First-principles data

| Compound | Space group | Case | Functional | Remark | Result | lab value |
|---|---|---|---|---|---|---|
| orthorhombic TaNbW14 | Cmmm | - | r2SCAN | - | length of lattice vector a 6.359 angstrom; unit-cell parameter b 9.023 angstrom; unit-cell parameter c 8.987 angstrom | - |
| monoclinic CaLaN4 | C2 | substitutional Hf impurity at the Ca site (HfCa), substituted fraction x = 1/4 | r2SCAN | - | length of lattice vector a 6.444 angstrom; unit-cell parameter b 4.204 angstrom; unit-cell parameter c 6.296 angstrom; ⟨dNN⟩ (dopant site, 10-fold coordination) 2.616 angstrom; per-atom volume change ΔV/V0 -0.474 % | - |
| Pb2CdSnSe4 | P2/m | - | r2SCAN | - | length of lattice vector a 7.348 angstrom; unit-cell parameter b 4.247 angstrom; unit-cell parameter c 7.392 angstrom | - |
| orthorhombic Ca3Zn | Cmcm | - | PBEsol | - | length of lattice vector a 3.920 angstrom; unit-cell parameter b 13.44 angstrom; unit-cell parameter c 9.917 angstrom | - |
| rhombohedral strontium orthovanadate (Sr3V2O8) | R-3m | substitutional Al impurity at the vanadium site (Al_V), substituted fraction x = 1/8 | HSE06 | - | length of lattice vector a 5.617 angstrom; unit-cell parameter c 20.15 angstrom; ⟨dNN⟩ (dopant site, 4-fold coordination) 1.742 angstrom; per-atom volume change ΔV/V0 0.031 % | - |
| rhombohedral CsYbCl3 | R-3m | substitutional Ba impurity at the Cs site (BaCs), substituted fraction x = 1/7 | r2SCAN | - | length of lattice vector a 7.615 angstrom; unit-cell parameter c 9.423 angstrom; ⟨dNN⟩ (dopant site, 12-fold coordination) 3.674 angstrom; per-atom volume change ΔV/V0 -0.321 % | - |
| molybdic oxide-II | P2_1/m | substitutional Se impurity at the Mo site (SeMo), Se doping level: 12.5% | r2SCAN+rVV10 | - | length of lattice vector a 3.972 angstrom; unit-cell parameter b 3.586 angstrom; ⟨dNN⟩ (dopant site, 4-fold coordination) 1.696 angstrom; per-atom volume change ΔV/V0 1.182 % | - |
| KSO4 | P-1 | P substituting for O (site 4 of 4), 1 in 16 | r2SCAN | - | length of lattice vector a 5.104 angstrom; unit-cell parameter b 6.030 angstrom; unit-cell parameter c 6.944 angstrom; ⟨dNN⟩ (dopant site, 2-fold coordination) 1.891 angstrom; per-atom volume change ΔV/V0 9.069 % | - |
| rhombohedral SmRh3C | R-3m | - | PBEsol | - | length of lattice vector a 5.868 angstrom; unit-cell parameter c 7.185 angstrom | - |
| Zn₂CdTe₃ | #20 | B-on-Zn substitution (site 2 of 2), 1 in 8 | r2SCAN | - | length of lattice vector a 6.256 angstrom; unit-cell parameter b 18.41 angstrom; unit-cell parameter c 6.238 angstrom; ⟨dNN⟩ (dopant site, 4-fold coordination) 2.406 angstrom; per-atom volume change ΔV/V0 -2.351 % | - |
| MnPd5As | P4/mmm | Pb substituting for As, 1 in 4 | r2SCAN | - | length of lattice vector a 3.984 angstrom; unit-cell parameter c 7.058 angstrom; ⟨dNN⟩ (dopant site, 8-fold coordination) 2.640 angstrom; per-atom volume change ΔV/V0 2.789 % | - |
| β-iron disilicide | - | substitutional Be impurity at the Si site (BeSi) (site 1 of 2), Be doping level: 3.12% | r2SCAN | - | length of lattice vector a 9.803 angstrom; unit-cell parameter b 7.705 angstrom; unit-cell parameter c 7.742 angstrom; ⟨dNN⟩ (dopant site, 9-fold coordination) 2.405 angstrom; per-atom volume change ΔV/V0 -0.290 % | - |
| SrCa2Cu2 | Cc | - | r2SCAN | - | length of lattice vector a 4.230 angstrom; unit-cell parameter b 22.60 angstrom; unit-cell parameter c 6.239 angstrom | - |
| trigonal In2GaPSb2 | P3m1 | - | r2SCAN | - | length of lattice vector a 4.383 angstrom; unit-cell parameter c 10.77 angstrom | - |
| SnSi4C2Ge3 | Cm | Bi substituting for Si (next to 2 C), 1 in 12 | r2SCAN | - | length of lattice vector a 6.456 angstrom; unit-cell parameter b 18.46 angstrom; unit-cell parameter c 3.700 angstrom; ⟨dNN⟩ (dopant site, 2-fold coordination) 2.576 angstrom; per-atom volume change ΔV/V0 4.437 % | - |
| tetragonal ZrRhAl2 | P4/mmm | substitutional In impurity at the Al site (InAl), substituted fraction x = 1/16 | r2SCAN | - | length of lattice vector a 3.028 angstrom; unit-cell parameter c 7.108 angstrom; ⟨dNN⟩ (dopant site, 4-fold coordination) 2.713 angstrom; per-atom volume change ΔV/V0 1.305 % | - |
| cubic Ti6PtAu | Pm-3 | substitutional Cu impurity at the Au site (CuAu), substituted fraction x = 1/4 | r2SCAN | - | length of lattice vector a 5.041 angstrom; ⟨dNN⟩ (dopant site, 12-fold coordination) 2.802 angstrom; per-atom volume change ΔV/V0 -0.714 % | - |
| cubic Ir2AuTe4 | Fd-3m | substitutional I impurity at the Te site (ITe), substituted fraction x = 1/32 | r2SCAN | - | length of lattice vector a 11.27 angstrom; ⟨dNN⟩ (dopant site, 4-fold coordination) 2.814 angstrom; per-atom volume change ΔV/V0 0.425 % | - |
| triclinic K2MnHgCl6 | P-1 | substitutional I impurity at the Cl site (ICl) (site 2 of 3), substituted fraction x = 1/18 | r2SCAN | not the ground state | length of lattice vector a 7.148 angstrom; unit-cell parameter b 7.365 angstrom; unit-cell parameter c 7.064 angstrom; ⟨dNN⟩ (dopant site, 2-fold coordination) 2.848 angstrom; per-atom volume change ΔV/V0 3.736 % | - |
| trigonal Hf2CN4 | P-3m1 | - | r2SCAN | - | length of lattice vector a 3.515 angstrom; unit-cell parameter c 8.040 angstrom | - |
| rhombohedral LaYBi2 | R-3m | substitutional Si impurity at the Bi site (SiBi), substituted fraction x = 1/14 | r2SCAN | - | length of lattice vector a 4.574 angstrom; unit-cell parameter c 22.33 angstrom; ⟨dNN⟩ (dopant site, 6-fold coordination) 3.071 angstrom; per-atom volume change ΔV/V0 -1.422 % | - |
| trigonal PtAgBi2 | P-3m1 | substitutional Sb impurity at the Bi site (SbBi), substituted fraction x = 1/18 | r2SCAN | - | length of lattice vector a 4.441 angstrom; unit-cell parameter c 5.726 angstrom; ⟨dNN⟩ (dopant site, 6-fold coordination) 2.851 angstrom; per-atom volume change ΔV/V0 -0.463 % | - |
| L10 NiFe | P4/mmm | substitutional vanadium impurity at the Ni site, V doping level: 12.5% | r2SCAN | doubtful | length of lattice vector a 2.530 angstrom; unit-cell parameter c 3.542 angstrom; ⟨dNN⟩ (dopant site, 12-fold coordination) 2.550 angstrom; per-atom volume change ΔV/V0 1.646 % | - |
| triclinic Na3LiWO5 | P-1 | - | HSE06 | - | length of lattice vector a 5.631 angstrom; unit-cell parameter b 5.981 angstrom; unit-cell parameter c 7.646 angstrom | b = 6.025, c = 5.638 Å (single crystal, single-crystal X-ray diffraction, on the paper's own axes) |